First-principles data

According to r2SCAN meta-GGA, rhombohedral La2YAlO6 (R-3, rhombohedral) has an a-axis lattice constant of 5.754 Å and a lattice parameter c of 13.64 Å.
According to r2SCAN+D3(BJ), monoclinic Cd2Sn3ZnO6 (Cm, monoclinic) has an a-axis lattice constant of 14.26 Å, a lattice constant b of 5.497 Å and a lattice parameter c of 5.445 Å.
According to r2SCAN meta-GGA, Ga3Al4As7 (Imm2) has an a-axis lattice constant of 4.016 Å, a lattice constant b of 28.06 Å and a lattice parameter c of 5.673 Å.
According to r2SCAN meta-GGA, tetragonal Ti4WRu3 (P4/mmm, tetragonal) has an a-axis lattice constant of 3.074 Å and a lattice parameter c of 12.52 Å.
At the r2SCAN meta-GGA level, cubic Sc4C3 (I-43d, cubic) shows an a-axis lattice constant of 7.219 Å. Experiment gives Sc4C3 (I-43d) a = 7.207 Å (anti-Th3P4 type).
At the r2SCAN meta-GGA level, Zn replacing Mg (site 1 of 2) in tetragonal Mg3Pt12Ag (P4/mmm, tetragonal) (1 in 6) shows an a-axis lattice constant of 3.945 Å, a lattice parameter c of 15.67 Å, a mean distance between the dopant and its 12 nearest neighbours of 2.762 Å and a relative variation of the volume per atom of -0.324 %.
According to r2SCAN meta-GGA, Si replacing Ga (next to 1 As and 3 P) in monoclinic In4Ga2P3As3 (Pm, monoclinic) (1 in 4) has an a-axis lattice constant of 7.143 Å, a lattice constant b of 4.176 Å, a lattice parameter c of 10.11 Å, a mean distance between the dopant and its 4 nearest neighbours of 2.369 Å and a relative variation of the volume per atom of -0.185 %.
At the r2SCAN meta-GGA level, rhombohedral Mg3Hf2 (R-3m, rhombohedral) shows an a-axis lattice constant of 3.195 Å and a lattice parameter c of 38.44 Å.
According to r2SCAN meta-GGA, Sc replacing Y (next to 7 Pd) in orthorhombic Y4Pd3Cu (Pmm2, orthorhombic) (1 in 16) has an a-axis lattice constant of 3.737 Å, a lattice constant b of 4.510 Å, a lattice parameter c of 10.42 Å, a mean distance between the dopant and its 7 nearest neighbours of 2.911 Å and a relative variation of the volume per atom of -1.065 %.
At the r2SCAN meta-GGA level, Cd substituting for Ir in IrAl3 (P63/mmc) (5.56% Cd) shows an a-axis lattice constant of 4.289 Å, a lattice parameter c of 7.736 Å and a relative variation of the volume per atom of 0.755 %.
According to r2SCAN+D3(BJ), As substituting for Se (site 3 of 8) in Zr2SnPtSe8 (P3m1) (1 in 32) has an a-axis lattice constant of 3.777 Å, a lattice parameter c of 23.61 Å, a mean distance between the dopant and its 3 nearest neighbours of 2.645 Å and a relative variation of the volume per atom of -1.188 %.
According to r2SCAN meta-GGA, Al replacing Ga in hexagonal YCu3Ga2 (P6/mmm, hexagonal) (1 in 12) has an a-axis lattice constant of 5.249 Å, a lattice parameter c of 3.932 Å, a mean distance between the dopant and its 6 nearest neighbours of 2.484 Å and a relative variation of the volume per atom of 0.019 %.
According to r2SCAN meta-GGA, hexagonal HfPdNiAl (P63mc, hexagonal) has an a-axis lattice constant of 4.160 Å and a lattice parameter c of 8.299 Å.
According to r2SCAN meta-GGA, rhombohedral RbInBiH (R3m, rhombohedral) has an a-axis lattice constant of 4.712 Å and a lattice parameter c of 20.24 Å.
According to r2SCAN meta-GGA, Au replacing W in hexagonal WRh3 (P63/mmc, hexagonal) (1 in 6) has an a-axis lattice constant of 5.470 Å, a lattice parameter c of 4.369 Å, a mean distance between the dopant and its 12 nearest neighbours of 2.759 Å and a relative variation of the volume per atom of 0.791 %.
According to r2SCAN meta-GGA, a 2D form of CaPS3 has an a-axis lattice constant of 6.529 Å and a thickness d from the bottommost to the topmost atom of 3.342 Å.
According to r2SCAN meta-GGA, Ti replacing Sc in tetragonal Ca2ScPd3As4 (P-4m2, tetragonal) (1 in 4) has an a-axis lattice constant of 4.269 Å, a lattice parameter c of 10.86 Å, a mean distance between the dopant and its 8 nearest neighbours of 2.779 Å and a relative variation of the volume per atom of -0.803 %.
According to r2SCAN meta-GGA, Si replacing Bi in monoclinic MnBiSe2I (C2/m, monoclinic) (25% Si) (remark: not the ground state) has an a-axis lattice constant of 13.55 Å, a lattice constant b of 4.060 Å, a lattice parameter c of 10.22 Å, a mean distance between the dopant and its 5 nearest neighbours of 2.774 Å and a relative variation of the volume per atom of -0.654 %.
At the r2SCAN meta-GGA level, tetragonal Cu8Se (I4/mmm, tetragonal) shows an a-axis lattice constant of 7.868 Å, a lattice parameter c of 3.575 Å, a density of 8.813 g cm⁻³, a mean NN distance of 2.513 Å and a shortest interatomic contact of 2.475 Å.
At the rev-vdW-DF2 level, monoclinic ordered WS1.5Se0.5 (P21/m, monoclinic) shows an a-axis lattice constant of 5.542 Å, a lattice constant b of 3.203 Å, a lattice parameter c of 12.64 Å, a density of 8.037 g cm⁻³, a mean NN distance of 2.436 Å and a β (conventional cell) of 90.44 degrees.
According to r2SCAN meta-GGA, Zn replacing Au (next to 8 Au and 4 Nb) in tetragonal NbAu3 (P4/mmm, tetragonal) (1 in 24) has an a-axis lattice constant of 2.904 Å, a lattice parameter c of 8.250 Å, a mean distance between the dopant and its 12 nearest neighbours of 2.878 Å and a relative variation of the volume per atom of -0.525 %.
At the r2SCAN+rVV10 level, TlBr (Cmcm) shows an a-axis lattice constant of 4.313 Å, a lattice constant b of 12.24 Å, a lattice parameter c of 4.979 Å, a density of 7.182 g cm⁻³, a mean NN distance of 3.120 Å and an average interlayer distance d of 6.121 Å. As measured, TlBr (Pm-3m) has a density of 7.462 g/cm³.
According to r2SCAN meta-GGA, triclinic TiAgF6 (P-1, triclinic) has an a-axis lattice constant of 5.068 Å, a lattice constant b of 5.205 Å and a lattice parameter c of 5.504 Å. As measured, TiAgF6 (P-1) has a = 5.16, b = 5.161, c = 5.675 Å (powder, on the paper's own axes).
According to r2SCAN meta-GGA, Sn replacing Al in hexagonal Sr3NiAl3Ge2 (P-62m, hexagonal) (5.56% Sn) has an a-axis lattice constant of 7.230 Å, a lattice parameter c of 4.519 Å, a mean distance between the dopant and its 6 nearest neighbours of 2.922 Å and a relative variation of the volume per atom of 0.604 %.
According to DFT (PBEsol), tetragonal Hf2Ir2CoNiGa2 (P-4m2, tetragonal) has an a-axis lattice constant of 4.351 Å, a lattice parameter c of 6.155 Å, a density of 14.23 g cm⁻³, a mean NN distance of 2.663 Å and an avg. distance from Ga to its 8 NNs of 2.665 Å.
At the DFT (PBEsol) level, EuNiSi2 (Cmcm) (remark: not the ground state) shows an a-axis lattice constant of 4.081 Å, a lattice constant b of 16.30 Å and a lattice parameter c of 3.994 Å.
At the r2SCAN meta-GGA level, tetragonal Ba2TiSe4 (I4/mmm, tetragonal) shows an a-axis lattice constant of 4.977 Å, a lattice parameter c of 16.44 Å, a density of 5.207 g cm⁻³, a mean NN distance of 2.746 Å and a shortest interatomic contact of 2.489 Å.
According to r2SCAN+D3(BJ), Ru substituting for Ta (site 1 of 2) in 6R-TaSe2 (R3m) (1 in 8) has an a-axis lattice constant of 3.457 Å, a lattice parameter c of 38.01 Å, a mean distance between the dopant and its 6 nearest neighbours of 2.543 Å and a relative variation of the volume per atom of 0.025 %.
At the r2SCAN meta-GGA level, Cl replacing Se (next to 2 Ac, 3 Rb and 1 Y) in monoclinic Rb2AcYSe4 (P2/m, monoclinic) (1 in 16) shows an a-axis lattice constant of 7.641 Å, a lattice constant b of 4.387 Å, a lattice parameter c of 8.368 Å, a mean distance between the dopant and its 6 nearest neighbours of 3.299 Å and a relative variation of the volume per atom of -0.959 %.
According to DFT (PBEsol), a thin film exposing the (010) face of V2FePt3 (about 11 Å thick ({110} on the underlying tetragonal axes)) (remark: not the ground state; doubtful) has an a-axis lattice constant of 3.772 Å, a lattice constant b of 3.807 Å, a mean NN distance of 2.600 Å and a thickness d from the bottommost to the topmost atom of 9.369 Å.
According to r2SCAN meta-GGA, rhombohedral CdSn2As2 (R-3m, rhombohedral) has an a-axis lattice constant of 4.063 Å and a lattice parameter c of 25.90 Å.
At the r2SCAN meta-GGA level, trigonal Ti4Ga2CN (P-3m1, trigonal) shows an a-axis lattice constant of 3.040 Å and a lattice parameter c of 13.24 Å.